Simulation summary

PBEsol gives Ba4C3F (No. 221) a D(E) averaged from about 0.2 eV below to about 0.2 eV above EF of 1.385 states/eV per atom. PBEsol gives Al2PtRh (No. 65) a total energy with respect to the I4/mmm structure of 12.85 meV per atom, an isotropic Poisson ratio (VRH) of 0.353, a vL (polycrystal) of 5.291 km/s, a polycrystalline transverse sound velocity of 2.525 km/s and a Debye temperature ΘD from the average sound velocity of 353.0 K. rVV10 predicts that Ge2Se (No. 63) (under an applied pressure of 2 GPa) has a D(E) averaged from about 0.2 eV below to about 0.2 eV above EF of 0.093 states/eV per atom. HSE06 gives Cd3PBrI2 (Pm) a calculated minimum vertical band gap of 2.132 eV. vdW-DF3-opt1 predicts that Ga3In3S3Se2Te (No. 157) has a calculated band gap of 0.3 eV. mBEEF gives AlNb2GaSb2 (P-4m2) a formation enthalpy of -0.3 eV atom⁻¹. r2SCAN+D3(BJ) gives BiOI (bismuth oxyiodide) (No. 12) a ⟨dNN⟩ (O site, 3-fold coordination) of 2.216 Å. HSE06 predicts that HfNZr2 (No. 194) has a calculated band gap of 0.0 eV. WC predicts that body-centered cubic tantalum (uniaxial [111] strain of -1.2%) has a ρλ figure of merit for basal-plane transport of 4.191 10⁻¹⁶ Ω m² and a product of resistivity and electron mean free path along the c direction of 4.236 10⁻¹⁶ Ω m². TPSS gives MgIn2GeO6 (R-3) a calculated minimum vertical band gap of 2.199 eV. PBEsol predicts that Cs2SrMg2S4 (C2/m) (-0.8% biaxial strain in the (001) plane) has an E_strained − E_unstrained of 0.738 meV per atom and an average in-plane normal stress (+ tensile, − compressive) of -0.519 GPa. r2SCAN gives AlCu2GaO4 (No. 164) (under an applied pressure of 8 GPa) a volumetric strain of -4.166 %. PBEsol gives Al2MoV8W (No. 139) a B0 of 191 GPa. r2SCAN predicts that CuKSe (No. 63) has a calculated band gap of 1.8 eV. M05 predicts that Cu2TeBr6 (R-3) (+1.2% uniaxial strain along [1-100]) has a calculated band gap of 3.5 eV. r2SCAN+D3(BJ)-ATM predicts that YIn4P5 (I-4m2) has a harmonic mean of the directional hole effective masses of 0.400 m0. HSE06 gives Hf2W3 (No. 166) (remark: without LO-TO splitting) a top zone-centre optical mode of 187 cm-1. HSE06 predicts that RhP (rhodium monophosphide) (No. 194) has a calculated band gap of 0.0 eV. As measured, RhP (phase not stated) has a band gap of 0 eV (a metal, no gap). HSE06 predicts that BaIr (R-3m) (at 2 GPa) (remark: doubtful) has a magnetization M of 0.5 μ_B/atom. r2SCAN predicts that BeGe2P4Sn (No. 82) has a softest optical mode frequency at q = 0 (negative if unstable) of 78.76 cm-1. r2SCAN gives Li2Ni3Si (No. 166) a softest optical mode frequency at q = 0 (negative if unstable) of 127.1 cm-1. PBEsol+U gives Li4N2Zn (No. 166) a calculated band gap of 1.4 eV. PBEsol gives rock-salt zirconium nitride (uniaxial [111] strain of -3%) a phonon-limited in-plane resistivity ρab at room temperature of 10.93 uOhm cm, a ρc (phonon-limited, 300 K) of 10.49 uOhm cm, an e-ph coupling constant of 0.659 and an electron mean free path (EMFP) at room temperature of 6.523 nm. Experimentally, unstrained ZrN (Fm-3m) has an electron–phonon coupling constant of 0.6266 (by McMillan's formula). Experimentally, unstrained ZrN (cubic (A1), Fm-3m) has a resistivity of 13.6 μΩ cm. Experimentally, unstrained ZrN (fcc, Fm-3m) has a resistivity of 21 μΩ cm. HSE06 gives Ba2IrNiO6 (No. 225) a magnetization M of 0.5 μ_B/atom.